1. C26H12F2N2O4 [P21/c, No. 14]: r2SCAN+D3(BJ)-ATM cell volume per atom 10.2 Å³ per atom [lab value: volume = 10.64 Å³/atom (295 K, diffraction)]
2. SnGe2C2 [Imm2]: DFT-r2SCAN cell volume per atom 16.2 Å³ per atom
3. In2GaPAs2 [I-4m2, No. 119]: DFT (LDA) calculated E_gap 0.00 eV
4. SrAg6As2 [P4/mmm, No. 123]: AM05 N(E) within ~0.2 eV of EF 0.332 states/eV per atom
5. MnFe3PtNi [Pm, No. 6]: DFT-PBEsol net magnetic moment μ 1.50 Bohr magnetons per atom
6. ordered ScSb2O4Br0.5Cl0.5 [I4/mmm, No. 139]: SevenNet-l3i5 (machine-learned potential) min. optical phonon freq. at Γ (imag. as negative) -82.59 cm^-1
7. ordered Cs0.75Rb0.25F [Im-3m, No. 229]: PET-MAD-S 1.6 (machine-learned potential) shear modulus (VRH average) 10.54 GPa, VRH Young's modulus 28.42 GPa, single-crystal elastic constant C11 81.57 GPa, single-crystal elastic constant C12 6.26 GPa, single-crystal elastic constant C44 2.74 GPa, νH 0.349
8. ordered Mg0.5Cd0.5S0.75Se0.25 [C2, No. 5]: WC hole effective mass (harmonic mean over directions) 0.482 mₑ
9. C7H5FO2 [P21]: r2SCAN+D3(BJ) cell volume per atom 9.6 Å³ per atom
10. Heusler MnCo2Ge, (001) plane strained biaxially by -1.5%: DFT (LDA) net magnetic moment μ 1.24 Bohr magnetons per atom [lab value: unstrained MnCo2Ge (Fm-3m): saturation moment per atom = 1.272 μB (polycrystal, saturation magnetisation from M-H loops at 5 K)]
11. CrPt3As2 [Ibam, No. 72]: DFT-HSE06 (remark: not the ground state) N(E) within ~0.4 eV of EF 0.400 states/eV per atom, near-EF spin polarization 1.84 %, highest spin moment of any atom 3.335 μ_B
12. ZrPo [P63/mmc, No. 194], ε_[1-100] = +0.5%, uniaxial: MS1 (remark: doubtful) Fermi-surface average of vF 3.799 10⁵ m/s
13. ScPt5Sb [P4/mmm, No. 123], under uniaxial strain of +3.6% in the [100] direction, other dimensions fixed: DFT-r2SCAN N(E) within ~0.2 eV of EF 0.163 states/eV per atom, E_strain 17.38 meV atom⁻¹, σ_uniaxial (tensile > 0) 8.658 GPa
14. PtTl2F6 [P-3m1, No. 164]: DFT-PBEsol (remark: doubtful) hole effective mass (harmonic mean over directions) 2.609 mₑ
15. Be2CuScTe4 [I-42m], on the lattice of Be2CuGaTe4: DFT-PBEsol hole effective mass (harmonic mean over directions) 0.715 mₑ, shear modulus (VRH average) 9.61 GPa, VRH Young's modulus 27.54 GPa, single-crystal elastic constant C11 81.81 GPa, single-crystal elastic constant C12 54.07 GPa
16. NbVS4 [C2/m, No. 12]: HSEsol net magnetic moment μ 0.33 Bohr magnetons per atom
17. Pb2Cd3SeTe4 [I4mm]: DFT-r2SCAN N(E) within ~0.2 eV of EF 0.188 states/eV per atom
18. Pb4SbAsBr2 [I-4m2, No. 119], (001) plane strained biaxially by +1.5%: PET-OMAD-S (machine-learned potential) E_strain 3.994 meV atom⁻¹, average in-plane stress (σxx + σyy)/2 (tensile > 0) 1.329 GPa
19. Y2AuCd [Fm-3m, No. 225]: rev-vdW-DF2 cell volume per atom 24.1 Å³ per atom
20. Ba4Pd4Li3CuZn4 [R3m, No. 160]: BEEF-vdW cell volume per atom 25.1 Å³ per atom
21. Sc4Co2PdZn [R-3m, No. 166], magnetic moments reversed on every other (10-10) plane: DFT-PBEsol net magnetic moment μ 0.00 Bohr magnetons per atom
22. LaAgSbF [P4/nmm, No. 129], ε_[001] = -3%, uniaxial: AM05 N(E) within ~0.2 eV of EF 0.035 states/eV per atom
23. C6H10S2 [P21/c, No. 14], (001) plane strained biaxially by +1.5%: HSE06+D3 calculated E_gap 4.81 eV
24. Fe3Se4 [C2/m], -3% uniaxial strain along [100], other dimensions held: LAK net magnetic moment μ 0.62 Bohr magnetons per atom [lab value: unstrained Fe3Se4 (C2/m): saturation moment per atom = 0.1671 μB (powder, experimental value quoted from Tewari 2020)]
25. PtCo3Al4 [P4/mmm, No. 123], ε_[110] = -0.75%, uniaxial: DFT-r2SCAN reflectance (589 nm) 46.32 %, n at 589 nm 2.521, absorption index k at 589 nm 2.527, n at 193 nm 2.380, absorption index k at 193 nm 2.135
26. pyrite-type lithium superoxide: DFT (LDA) N(E) within ~0.4 eV of EF 1.120 states/eV per atom
27. V2PSe2 [R-3m]: r2SCAN+D3(BJ) (remark: doubtful: it includes the strain energy of another functional's geometry) formation energy -0.71 eV per atom
28. Fe3Ir8 [C2/m, No. 12], +3.38% shear deformation between [001] and [010]: PBEsol+DMFT calculated E_gap 0.00 eV
29. ZrAu2Al [P63/mmc, No. 194], (0001) plane strained biaxially by -1.6%: DFT-r2SCAN cell volume per atom 18.2 Å³ per atom
30. SnTiBr6 [Fm-3m]: SevenNet-0 (machine-learned potential) formation energy -1.08 eV per atom
31. CdGePBi [I212121, No. 24]: PBEsol+D3 calculated E_gap 0.00 eV
32. Si7C [Pm, No. 6], (100) plane strained biaxially by +3%: GFN1-xTB (tight binding) cell volume per atom 19.8 Å³ per atom